Calculated properties

crystal & space group & case & method & remark & atomic volume [Å^3/atom] & expt. \\
\hline
gallium sulfide (Ga₂S₃) & Imm2, No. 44 & +0.5% biaxial strain in the (001) plane & PBEsol & - & 21.3 & unstrained Ga2S3 (Cc): volume = 21.34 Å³/atom (294 K, diffraction) \\
Cd₂InKS₂Se₂ & Fmm2, No. 42 & - & HSE06 & doubtful: it relaxed to a cell whose proportions differ from the given one's by over 8% & 29.5 & - \\